Calculated properties

Q: What does PET-OMat-S+D3(BJ) (machine-learned potential) give for Al4TeSe2S [R3m] (remark: without LO-TO splitting)?
A: The highest optical phonon frequency at Γ is 454 cm-1.

Experimentally, unstrained ZnSe (zinc blende, F-43m) has a highest zone-centre phonon of 205 cm⁻¹ (powder, 300 K, Raman scattering).
Task: estimate the PET-OMat-S (machine-learned potential) result for ZnSe [P6₃mc] (at the lattice parameters of ZnS) (remark: without LO-TO splitting).
Answer: highest optical phonon frequency at Γ 267 cm-1

Task: estimate the DFT (PBE) result for KSrCO3F [P-6m2] (remark: without LO-TO splitting).
Answer: highest optical phonon frequency at Γ 1400 cm-1

Q: What does RPBE give for ordered Sn₀.₂₅Si₀.₇₅ [R3m] (-1.5% strain applied along the [0001] axis) (remark: without LO-TO splitting)?
A: The highest optical phonon frequency at Γ is 468 cm-1.

Q: What does CHGNet 0.3.0 (machine-learned potential) give for Ba₂GaFeO₄F₂ [I4/mmm] (remark: without LO-TO splitting)?
A: The highest optical phonon frequency at Γ is 613 cm-1.

Q: What does DFT (PBEsol) give for SrSnMoO₆ [P312] (at the lattice parameters of CaSnMoO₆) (remark: without LO-TO splitting)?
A: The highest optical phonon frequency at Γ is 761 cm-1.

Q: What does PET-OMat-S (machine-learned potential) give for In6PAs2Sb3 [P3m1] (remark: without LO-TO splitting)?
A: The highest optical phonon frequency at Γ is 281 cm-1.

Q: What does PET-MAD-S 1.6 (machine-learned potential) give for Ta₂NbN₃ [Imm2] (remark: without LO-TO splitting)?
A: The highest optical phonon frequency at Γ is 716 cm-1.

Q: What does SevenNet-0 (machine-learned potential) give for BeZnS₂ [I4̄2d] (remark: without LO-TO splitting)?
A: The highest optical phonon frequency at Γ is 526 cm-1.

Experiment gives YTaO4 (C2/c) a highest zone-centre phonon of 825 cm⁻¹ (powder, Raman at room temperature).
Task: estimate the DFT (PBEsol) result for YTaO₄ [P4̄m2] (remark: without LO-TO splitting).
Answer: highest optical phonon frequency at Γ 664 cm-1

Q: What does DFT-LDA give for rock-salt TiN [Fm-3m] (-0.75% biaxial strain in the (001) plane) (remark: without LO-TO splitting)?
A: The highest optical phonon frequency at Γ is 579 cm-1.

Q: What does DFT (PBEsol) give for ordered In₀.₅Ga₀.₅As [P3m1] (at the lattice parameters of InGaP₂) (remark: without LO-TO splitting)?
A: The highest optical phonon frequency at Γ is 293 cm-1.

Task: estimate the DFT (PBEsol) result for SnTiO₄ [I4₁/amd] (remark: without LO-TO splitting).
Answer: highest optical phonon frequency at Γ 881 cm-1

Task: estimate the MACE-MPA-0 (machine-learned potential) result for ordered Al₀.₅Ga₁.₅O₃ [Cm] (remark: without LO-TO splitting).
Answer: highest optical phonon frequency at Γ 729 cm-1

Q: What does DFT (PBEsol) give for Ti4CN3 [Pm-3m] (at 7.5 GPa) (remark: without LO-TO splitting)?
A: The highest optical phonon frequency at Γ is 647 cm-1.

Q: What does DFT (PBE) give for SrAgOF [P4/nmm] (at 4 GPa) (remark: without LO-TO splitting)?
A: The highest optical phonon frequency at Γ is 380 cm-1.

Task: estimate the PET-OMat-S (machine-learned potential) result for CeNi₄Cd [F4̄3m] (-0.75% strain applied along the [001] axis) (remark: without LO-TO splitting).
Answer: highest optical phonon frequency at Γ 289 cm-1

Task: estimate the DFT-LDA result for 1T-SnSe₂ (remark: without LO-TO splitting).
Answer: highest optical phonon frequency at Γ 240 cm-1

Task: estimate the PBE+D3(BJ) result for ordered AlP₀.₅As₀.₅ [R3m] (remark: without LO-TO splitting).
Answer: highest optical phonon frequency at Γ 425 cm-1

Q: What does DFT (PBEsol) give for ThRh₂Si₂ [I4/mmm] ((100) plane strained biaxially by +2.4%) (remark: without LO-TO splitting)?
A: The highest optical phonon frequency at Γ is 376 cm-1.

Task: estimate the EAM (force field) result for CoNiCu₂ [Pmm2] (remark: without LO-TO splitting).
Answer: highest optical phonon frequency at Γ 302 cm-1

Q: What does PET-OMat-S (machine-learned potential) give for MoNb₆N₇ [R3̄m] (remark: without LO-TO splitting)?
A: The highest optical phonon frequency at Γ is 524 cm-1.

Q: What does PET-MAD-S 1.6+D3(BJ) (machine-learned potential) give for RuAsP [Pmn2₁] (-2.25% strain applied along the [001] axis) (remark: without LO-TO splitting)?
A: The highest optical phonon frequency at Γ is 453 cm-1.

Q: What does PET-OMat-S (machine-learned potential) give for KAgVF₆ [F4̄3m] (remark: without LO-TO splitting)?
A: The highest optical phonon frequency at Γ is 551 cm-1.

Q: What does SevenNet-0 (machine-learned potential) give for BaSrZrPbO₆ [Pmmm] (remark: without LO-TO splitting)?
A: The highest optical phonon frequency at Γ is 715 cm-1.

Task: estimate the MACE-MPA-0 (machine-learned potential) result for SrHgPI [Pmm2] (on the lattice of SrHgPBr) (remark: without LO-TO splitting).
Answer: highest optical phonon frequency at Γ 313 cm-1

In experiments on C (Fd-3m), the highest zone-centre phonon is 1332 cm⁻¹ (diamond, single crystal, T2g, Raman).
Q: What does CHGNet 0.3.0 (machine-learned potential) give for C [Fd3̄m] (remark: without LO-TO splitting)?
A: The highest optical phonon frequency at Γ is 985 cm-1.

Task: estimate the DFT (PBE) result for ZnIn [P6̄m2] (at the lattice parameters of CdIn) (remark: without LO-TO splitting).
Answer: highest optical phonon frequency at Γ 74 cm-1

In experiments on unstrained BN (hexagonal, AA' stacking, P63/mmc), the highest zone-centre phonon is 1366 cm⁻¹ (Raman spectroscopy).
Q: What does r2SCAN meta-GGA give for wurtzite BN ((0001) plane strained biaxially by +3%) (remark: without LO-TO splitting)?
A: The highest optical phonon frequency at Γ is 1108 cm-1.

Task: estimate the MACE-MPA-0 (machine-learned potential) result for gamma-TiAl [P4/mmm] (-2.4% biaxial strain in the (100) plane) (remark: without LO-TO splitting).
Answer: highest optical phonon frequency at Γ 306 cm-1

Q: What does PET-OMat-S (machine-learned potential) give for La4MgOS6 [P63mc] (on the lattice of La4MnOS6) (remark: without LO-TO splitting)?
A: The highest optical phonon frequency at Γ is 363 cm-1.

Q: What does DFT (PBEsol) give for BZrN2Cl [I-4m2] (remark: without LO-TO splitting)?
A: The highest optical phonon frequency at Γ is 1638 cm-1.